- TiReS3Se (space group P3m1): r²SCAN+D3(BJ) average volume per atom 18.8 Å3/atom
- KTiF2Cl2 (space group P4/mmm): r²SCAN-L average volume per atom 20.9 Å3/atom
- Rh2FeSb (space group I4/mmm): HSE06 average volume per atom 14.9 Å3/atom
- InAl3N4 (space group R3m), +2.4% biaxial strain parallel to (0001): r²SCAN average volume per atom 12.1 Å3/atom
- Ba2CuO4 (space group I4/mmm): LDA average volume per atom 14.0 Å3/atom
- HfZrNiS4 (space group Cm): HSE06 average volume per atom 19.2 Å3/atom
- WSeCl4 (space group P-1): PET-OMAD-S+D3(BJ) (machine-learned potential) average volume per atom 23.6 Å3/atom
- Ca2HfZrSbP3 (space group Pm), at p = 1 GPa: HSE06 average volume per atom 22.4 Å3/atom
- Ag4Cl3Br (space group I-42m), under uniaxial strain of -1.5% in the [001] direction: r²SCAN average volume per atom 27.7 Å3/atom
- SiSnO4 (space group Cmmm): PBEsol average volume per atom 9.9 Å3/atom
- B19 MoRh, under uniaxial strain of +1.2% in the [010] direction: WC average volume per atom 14.5 Å3/atom
- In2AlBAs4 (space group Amm2): LDA average volume per atom 22.3 Å3/atom
- Ti4Zn3Hg (space group I4/mmm): HSE06 average volume per atom 16.4 Å3/atom
- TiCo2Ge (space group Fm-3m), +2% biaxial strain parallel to (110): r²SCAN average volume per atom 12.5 Å3/atom
- Mg2PN3 (space group Cmc21): MACE-MPA-0 (machine-learned potential) average volume per atom 11.0 Å3/atom; vs expt.: volume = 10.87 Å³/atom (diffraction)
- NiTe2 (space group Pa-3): r²SCAN average volume per atom 21.7 Å3/atom; vs expt.: NiTe2 (P-3m1): volume = 22.94 Å³/atom (diffraction)